Simulation summary

Al2Ti2TaNbO12 in Pma2; r2SCAN meta-GGA; volume 10.3 Å³ per atom
silicon carbide in Pa-3; r2SCANh; volume 9.9 Å³ per atom [experiment: SiC (R3m): volume 10.36 Å³/atom (diffraction)]
InSi2AsSe6 in P-31c; r2SCAN+rVV10; volume 24.4 Å³ per atom
LiLuMo3O8 in P6_3mc; r2SCAN meta-GGA; volume 11.6 Å³ per atom